Simulation summary

r2SCAN run on scandium monotelluride in P63/mmc, hexagonal finished: V/N = 25.4 Å3/atom [observed: volume = 24.71 Å³/atom (293 K, diffraction)]
r2SCAN+rVV10 run on Ge2PdSe4 in P2/m, monoclinic finished: V/N = 24.8 Å3/atom
r2SCAN run on GeHgLi2Te4 in Pm, monoclinic finished: V/N = 32.2 Å3/atom
r2SCAN+U run on F4Na2Ni in Pbam, orthorhombic finished: V/N = 11.8 Å3/atom
r2SCAN+U run on FeLa2O6V in P21/c, monoclinic finished: V/N = 12.2 Å3/atom
r2SCAN run on potassium perrhenate in I41/amd, tetragonal finished: V/N = 19.3 Å3/atom [observed: KReO4 (I41): volume = 16.84 Å³/atom (diffraction)]
r2SCAN run on O3SbTl in P-31c, trigonal finished: V/N = 18.3 Å3/atom [observed: O3SbTl (P6322): volume = 17.40 Å³/atom (diffraction)]
r2SCAN run on Se2YZr in R-3m, rhombohedral finished: V/N = 22.2 Å3/atom